DFT results

crystal, symmetry, system, method, average volume per atom [A^3/atom], experiment
Rb2SiH6, Fm-3m, -, OFR2, 14.3, -
Sn3As2Se6, P-3, -, HISS, 28.4, -
TiVCSi, P-3m1, -, rMS-RPBEl, 12.1, -
Ag (metallic silver), -, under biaxial strain of +1.5% in the (110) plane, GGA-PBEsol, 16.9, "unstrained Ag (Fm-3m): volume = 17.05 Å³/atom (293 K, diffraction)"
Ti2SiC, P4/mmm, -, WC, 13.0, -
MgZrAuAg, F-43m, -, HISS+SOC, 18.7, -
HgSc2SeTe3, P1, -, HSE06, 35.6, -
BaZnIn3, I4mm, -, PET-OMat-S (machine-learned potential), 28.4, -
D022 vanadium trialuminide, I4/mmm, +0.8% [100] uniaxial strain, r²SCAN, 14.5, -
AlSCl, P3m1, -, r2SCAN+D3(BJ), 23.2, -
Ta3AlC2, P63/mmc, +0.5% [0001] uniaxial strain, r2SCAN+SOC, 13.2, "unstrained Ta3AlC2 (P63/mmc): volume = 13.18 Å³/atom (293 K, diffraction)"
TiIrCu, Cmcm, -, GGA-PBEsol, 13.7, -